{"formula": "BiSbS3", "sg": "R3m", "xc": "HSE06@PBE", "calculated smallest direct gap [eV]": 0.809}
{"formula": "Li9P2N", "sg": "R-3m", "case": "-3% biaxial strain in the (10-10) plane", "xc": "DFT-PBEsol", "mean electron effective mass [electron masses]": 0.36}
{"formula": "B1 zinc oxide", "case": "biaxially strained by -1% in the (110) plane", "xc": "DFT-PBE", "energy relative to the unstrained cell [meV/atom]": 1.882, "mean in-plane stress, positive in tension [GPa]": -2.758}
{"formula": "lead iron tantalate", "sg": "P4/mmm", "case": "biaxially strained by +2.4% in the (001) plane", "expt.": "unstrained Pb2FeTaO6 (alloy, R3m): ordered moment 3.08 μB (for Fe, 10 K, neutron powder diffraction)", "xc": "DFT (LDA)", "remark": "not the ground state", "density of states within about 0.2 eV of the Fermi level [states/eV per atom]": 0.345, "spin polarisation near the Fermi level [%]": -55.23, "largest spin moment on one atom [μB]": 2.684}
{"formula": "AlN₃Sc₂", "sg": "C2/m", "xc": "DFT-PBEsol", "calculated smallest direct gap [eV]": 0.369}
{"formula": "Li₂NaPb", "sg": "Fm3̄m", "xc": "WC", "density of states within about 0.2 eV of the Fermi level [states/eV per atom]": 0.435, "mean Fermi velocity [10⁵ m/s]": 6.340}
{"formula": "AlInN₂", "sg": "P3m1", "case": "at the lattice parameters of InGaN₂", "xc": "DFT-PBEsol", "mean distance to the nearest neighbour [Å]": 1.976, "mean distance from the Al site to its 4 nearest neighbours [Å]": 1.982}
{"formula": "CdMgTe₂", "sg": "I4̄2d", "xc": "MACE-MPA-0 (machine-learned potential)", "volume [Å³ per atom]": 36}
{"formula": "Mo2S3Se", "case": "sheet", "xc": "DFT (LDA)", "remark": "doubtful", "electron affinity [eV]": 4.3}
{"formula": "HfNbO₆Pb₂", "sg": "Fm3̄m", "xc": "MACE-MPA-0 (machine-learned potential)", "formation energy [eV per atom]": -2.4}
{"formula": "AsTe", "sg": "Fm3̄m", "case": "biaxially strained by +0.5% in the (001) plane", "xc": "rev-vdW-DF2", "density of states within about 0.2 eV of the Fermi level [states/eV per atom]": 0.578, "mean Fermi velocity [10⁵ m/s]": 14.30, "energy relative to the unstrained cell [meV/atom]": 0.655, "mean in-plane stress, positive in tension [GPa]": 0.757}
{"formula": "Al₂As₃GaInSb", "sg": "P2₁", "case": "at a pressure of 1.5 GPa", "xc": "DFT-PBEsol", "lattice constant a [Å]": 5.847, "lattice constant b [Å]": 5.837, "lattice constant c [Å]": 11.68, "density [g/cm³]": 4.874, "mean distance to the nearest neighbour [Å]": 2.486, "shortest distance from Al to its first shell of neighbours [Å]": 2.437}
{"formula": "Au₂PPbSb", "sg": "Amm2", "xc": "DFT-PBEsol", "formation energy [eV per atom]": 0.2}
{"formula": "AlGa₂InTe₄", "sg": "P3m1", "xc": "PET-OMat-S+D3(BJ) (machine-learned potential)", "shear modulus (Hill average) [GPa]": 14.82, "Young's modulus (Hill average) [GPa]": 37.49, "elastic constant C11 [GPa]": 65.14, "elastic constant C12 [GPa]": 21.37, "elastic constant C13 [GPa]": 10.84, "elastic constant C33 [GPa]": 35.94}
{"formula": "hcp magnesium", "sg": "P6₃/mmc", "case": "biaxially strained by +1% in the (0001) plane", "expt.": "unstrained Mg (hcp, P63/mmc): highest zone-centre phonon 7.23 THz (290 K, Γ3+ mode, from force-constant fit to measured phonon data)", "xc": "DFT-PBEsol", "remark": "without LO-TO splitting", "highest zone-center phonon frequency [cm⁻¹]": 260}
{"formula": "Al₂CaSi₂", "sg": "P3̄m1", "case": "biaxially strained by +1% in the (0001) plane", "expt.": "unstrained Al2CaSi2 (P-3m1): volume 21.11 Å³/atom (diffraction)", "xc": "DFT-PBE", "volume [Å³ per atom]": 22}